First-principles data

CrMoC$_2$ [R$\bar{3}$m, #166], (0001) biaxial strain, ε = -1%
functional: DFT-PBE
density of states within about 0.2 eV of the Fermi level: 0.528 states/eV per atom
mean Fermi velocity: 3.595 10⁵ m/s
spin polarisation near the Fermi level: 32.68 %
largest spin moment on one atom: 1.823 μB
energy relative to the unstrained cell: 3.013 meV/atom
mean in-plane stress, positive in tension: -4.961 GPa

C40 VSi2 [P6422]
functional: TPSS
volume: 12.5 Å³/atom
observed: volume 12.82 Å³/atom (diffraction)

Ti4MgZnS8 [F-43m]
functional: MACE-MPA-0 (machine-learned potential)
lowest optical phonon at the zone centre (negative if imaginary): 44.86 cm⁻¹

ScTlS$_2$ [P6$_3$/mmc, #194], +2.4% biaxial strain in (10$\bar{1}$0), no Poisson relaxation
functional: DFT-PBE
mean distance to the nearest neighbour: 2.784 Å
shortest distance from Tl to its first shell of neighbours: 3.272 Å
longest distance from Tl to its first shell of neighbours: 3.297 Å

c-boron phosphide
functional: GFN1-xTB (tight binding)
bulk modulus: 163 GPa
observed: bulk modulus 174 GPa (diamond-like)

AsBrMg2 [#160]
functional: DFT (r2SCAN)
energy of formation: -0.92 eV/atom

BaSrScTaO$_6$ [P4/nmm, #129]
functional: DFT-PBEsol
energy of formation: -3.29 eV/atom

alpha-Zr [P63/mmc], +3% biaxial strain in the (10-10) plane, other dimensions held
functional: MACE-MPA-0 (machine-learned potential)
lowest optical phonon at the zone centre (negative if imaginary): 71.60 cm⁻¹

ScMnCo [Imma, #74]
functional: DFT (r2SCAN)
remark: not the ground state
density of states within about 0.2 eV of the Fermi level: 0.790 states/eV per atom
spin polarisation near the Fermi level: -23.21 %
largest spin moment on one atom: 1.875 μB

VSnSe$_4$ [P$\bar{3}$m1, #164], -3.6% biaxial strain in (0001), no Poisson relaxation
functional: PBE+D3(BJ)
remark: doubtful: the average over energy may be far from the value at the Fermi level itself, and can even change the other way
density of states within about 0.2 eV of the Fermi level: 0.372 states/eV per atom

CaPbSn$_2$O$_6$ [P4/mmm, #123], at p = 10 GPa
functional: DFT-PBEsol
change in volume: -5.266 %

Hf$_4$Zr$_2$CP$_5$ [Cm, #8]
functional: MACE-MPA-0 (machine-learned potential)
shear modulus (Hill average): 84.03 GPa
Young's modulus (Hill average): 209.5 GPa
Poisson's ratio (Hill average): 0.247
longitudinal speed of sound in a polycrystal: 5.363 km/s
transverse speed of sound in a polycrystal: 3.110 km/s
elastic Debye temperature: 400.1 K

RuRh [C2/m, #12]
functional: DFT-PBE
shortest distance from Ru to its first shell of neighbours: 2.674 Å
longest distance from Ru to its first shell of neighbours: 2.725 Å

RbCuScN2 [P-4m2], +3% uniaxial strain along [100]
functional: DFT-PBEsol
net moment: 0.00 μB/atom

rock-salt rubidium hydride [Fm$\bar{3}$m, #225]
functional: DFT-PBEsol
remark: without LO-TO splitting
top optical phonon: 434 cm-1

NiAs-type molybdenum mononitride
functional: DFT (r2SCAN)
density of states within about 0.2 eV of the Fermi level: 0.810 states/eV per atom
mean Fermi velocity: 3.600 10⁵ m/s